First-principles data

MgZn<sub>3</sub>O<sub>4</sub> [Pm], neutral point defect V<sub>Zn</sub> (site 2 of 3), 32-atom supercell by GGA-PBEsol (remark: doubtful: the moment doesn't fit the electron count, so bands are partly filled on this k-mesh) => computed widest gap in the density of states around E<sub>F</sub> 1.503 eV, computed gap between the highest occupied and lowest unoccupied levels 0.000 eV [experimental value: MgZn3O4 (alloy, P63mc): band gap 3.83 eV (film, optical absorption)]
HfZrN2Cl2 [C2/m], sheet, 2 layers by PBE+D3(BJ) => E<sub>vac</sub> − E<sub>VBM</sub> 6.6 eV
ZrSi<sub>3</sub>O<sub>8</sub> [C2], point defect N<sub>O</sub> (site 2 of 4), on 1 of 16 sublattice sites by SevenNet-0 (machine-learned potential) => substitution energy E<sub>sub</sub> 5.1 eV
Ga<sub>2</sub>AlPAs<sub>2</sub>(11-20) slab [P3m1], film 4.0 angstroms in thickness by PBEsol+D3 (remark: doubtful: it includes the strain energy of another functional's geometry) => surface energy γ 0.8 J/m^2
TaCo<sub>2</sub> [Fd-3m], point defect Au<sub>Co</sub>, on 1 of 16 sublattice sites by GGA-PBEsol => electronic density of states near the Fermi level (within about 0.4 eV) 1.362 states/eV per atom, spin polarisation near the Fermi level -7.46 %, largest single-site spin moment (m<sub>max</sub>) 0.236 μ_B
InPtZn [Imma] by GGA-PBEsol => average volume per atom 17 Å³/atom
MgZnGaAl<sub>3</sub>O<sub>8</sub> [R3m] by GGA-PBE (remark: doubtful) => direction-averaged hole mass m<sub>h</sub> (harmonic mean) 1.184 m₀
In<sub>2</sub>PSb [R3m] by PBE+D3(BJ) (remark: doubtful: it includes the strain energy of another functional's geometry) => E<sub>f</sub> -0.1 eV per atom